First-principles data

Task: estimate the r2SCAN meta-GGA result for Nb14CrB30 (space group P6/mmm, No. 191) (treated as non-magnetic).
Answer: energy of formation -0.7 eV/atom

Q: What does r2SCAN meta-GGA give for a neutral Ni monovacancy in Hf2Ta2Ni4ZnSn3 (space group P-42m, No. 111)?
A: The change of the net moment by a vacancy is 0.00 μB.

Q: What does r2SCAN meta-GGA give for Li2GaAlO4 (space group R-3m, No. 166)?
A: The hole self-trapping energy is 0.86 eV and the depth of the self-trapped hole's level is 2.41 eV.

Q: What does r²SCAN+rVV10 give for K12Hg2AsTe5 (space group R-3m, No. 166)?
A: The net moment is 0.0 μB/atom.

Q: What does r2SCAN meta-GGA give for CsZr8Te9 (space group P-6m2, No. 187) (remark: the magnetic order is undecided)?
A: The net moment is 0.0 μB/atom.

Q: What does r2SCAN meta-GGA give for the LuNi4In (100) surface (space group F-43m, No. 216)?
A: The adsorption energy of whole NH3 in r2SCAN is -1.14 eV.

Q: What does HSE06 hybrid DFT give for VP2O6 (space group C2/c, No. 15)?
A: The computed least direct gap is 4.14 eV.

Task: estimate the HSE06 hybrid DFT result for AgInSi2O6 (space group C2/c, No. 15).
Answer: volume 12 Å³/atom

Task: estimate the DFT (PBEsol) result for the (103) surface of ZrIn26 (space group I4/mmm).
Answer: work function 4.0 eV

Q: What does r2SCAN meta-GGA give for Ti2Si (space group P-62m, No. 189)?
A: The net moment is 0.0 μB/atom.

Q: What does r2SCAN meta-GGA give for the BaCu4Ag (201) surface (space group Cmmm, No. 65)?
A: The work function is 2.9 eV.

Task: estimate the r2SCAN meta-GGA result for SnAs2 (space group Pnnm, No. 58).
Answer: density 5.94 g/cm³, energy above competing phases 61 meV/atom, cohesive energy 2.99 eV/atom and states at Fermi level 0.31 per eV per atom

Task: estimate the HSE06 hybrid DFT result for zinc-blende CdTe (space group F-43m).
Answer: computed least direct gap 1.51 eV and computed band gap with spin-orbit coupling 1.21 eV
When it is measured, the band gap is 1.44 eV (cubic, direct) and the band gap is 1.45 eV (cubic).

Task: estimate the HSEsol result for BiIn15Se8S16 (space group Cm, No. 8).
Answer: volume 31 Å³/atom

Task: estimate the r2SCAN meta-GGA result for the BiAlSiO5 (100) surface (space group P2_1/c, No. 14).
Answer: surface energy 0.9 J/m2

Task: estimate the HSE06 hybrid DFT result for pyroxene-type BiGaO3.
Answer: energy of formation -1.5 eV/atom

Q: What does r²SCAN+rVV10 give for ZnBe2Te3 (space group P6_1, No. 169)?
A: The bulk modulus is 57 GPa.

Q: What does r²SCAN+rVV10 give for CuReCl4 (space group P63mc)?
A: The energy of formation is -0.8 eV/atom.

Q: What does r2SCAN meta-GGA give for AuCu3-type LaSn3?
A: The net moment is 0.0 μB/atom.

Task: estimate the DFT (PBEsol) result for NdCoSi (space group P4/nmm, No. 129) (remark: 4f moments left out; the magnetic order is undecided).
Answer: net moment 0.1 μB/atom

Q: What does r2SCAN meta-GGA give for LiBeSnPN4 (space group Pc, No. 7)?
A: The shear modulus is 102 GPa and the Young's modulus is 253 GPa.

Q: What does r²SCAN+rVV10 give for tetragonal PtS?
A: The volume is 18 Å³/atom.
As measured, PtS (P42/mmc) has a volume of 18.36 Å³/atom (diffraction).

Q: What does r2SCAN meta-GGA give for α-Mg2P2O7?
A: The computed least direct gap is 6.17 eV.

Task: estimate the r²SCAN+rVV10 result for Ta10Te5Se13 (space group Cm, No. 8).
Answer: density 9.19 g/cm³, energy above competing phases 69 meV/atom, cohesive energy 5.40 eV/atom and states at Fermi level 0.19 per eV per atom